Within PBEsol, SrTiNi2Zn [Amm2] is found to have an atomic volume of 17.7 Å^3/atom.

Within PBEsol, TiNbMo2N4 [Cm] (under 3 GPa) is found to have an atomic volume of 9.8 Å^3/atom.

MnNi2Cu [Cmmm] was studied in PET-OMat-S (machine-learned potential) (remark: doubtful: it relaxed to a cell whose proportions differ from the given one's by over 8%), where its atomic volume equals 11.6 Å^3/atom.

AgIn [P3m1] (-0.8% axial strain in the [0001] direction) was studied in PBEsol, where its atomic volume equals 20.2 Å^3/atom.

WSe3 [P4/ncc] was studied in SevenNet-l3i5 (machine-learned potential), where its atomic volume equals 35.3 Å^3/atom.

PtCo5Al2 [R-3m] was studied in PET-OMat-S (machine-learned potential), where its atomic volume equals 12.1 Å^3/atom.

B2 CoFe [Pm-3m] was studied in PBEsol, where its atomic volume equals 11.0 Å^3/atom. In experiments on it, the volume is 11.66 Å³/atom (diffraction).

Within PBE, GeSi9C2 [P3m1] is found to have an atomic volume of 17.6 Å^3/atom.

CsCl-type TiRu was studied in PBE, where its atomic volume equals 14.6 Å^3/atom. As measured, it has a volume of 14.47 Å³/atom (diffraction).

Within SevenNet-0 (machine-learned potential), Y2ScBiO6 [R3] is found to have an atomic volume of 14.7 Å^3/atom.

Within PBEsol, Nb2CN [P3m1] (-1.5% biaxial strain in the (0001) plane) is found to have an atomic volume of 13.2 Å^3/atom.

AuCuSn2 [P-3m1] was studied in PBEsol, where its atomic volume equals 20.3 Å^3/atom.

Within rigid-ion Morse (force field), Sr7CaTi8O24 [Pm-3m] (-1% equibiaxial strain in (111)) is found to have an atomic volume of 11.8 Å^3/atom.

Ga4TeSeS2 [P3m1] was studied in PET-OMAD-S+D3(BJ) (machine-learned potential), where its atomic volume equals 22.6 Å^3/atom.

Within MACE-MPA-0 (machine-learned potential), Ga2AlSb3 [I-4m2] (-2% biaxial strain in the (001) plane) is found to have an atomic volume of 29.3 Å^3/atom.

Within MS2, cubic GaSb is found to have an atomic volume of 28.5 Å^3/atom.

rutile VO2 [P42/mnm] was studied in PET-OMat-S (machine-learned potential) (remark: doubtful: it relaxed to a cell whose proportions differ from the given one's by over 8%), where its atomic volume equals 10.3 Å^3/atom. When it is measured, the volume is 9.77 Å³/atom (diffraction).

Au [Fm-3m] (under 4 GPa) was studied in TPSS, where its atomic volume equals 17.1 Å^3/atom. Measurements on Au (Fm-3m) at ambient pressure find a volume of 16.96 Å³/atom (diffraction).

CdZnSe2 [Pmc21] was studied in PET-OMAD-S+D3(BJ) (machine-learned potential), where its atomic volume equals 24.3 Å^3/atom.

Ba2SnTiO6 [P4/mmm] (-1% equibiaxial strain in (110)) was studied in CHGNet 0.3.0 (machine-learned potential), where its atomic volume equals 13.8 Å^3/atom.

GeSSe [P3m1] was studied in rev-vdW-DF2, where its atomic volume equals 21.7 Å^3/atom.

BaMgTe2O7 [Ama2] was studied in PBE, where its atomic volume equals 14.8 Å^3/atom. In experiments on it, the volume is 14.04 Å³/atom (296 K, diffraction).

Within PET-OMAD-S (machine-learned potential), ScRuP [P-62m] is found to have an atomic volume of 14.5 Å^3/atom.

VTaO4 [I41md] (+1% equibiaxial strain in (001)) was studied in PBEsol, where its atomic volume equals 11.0 Å^3/atom.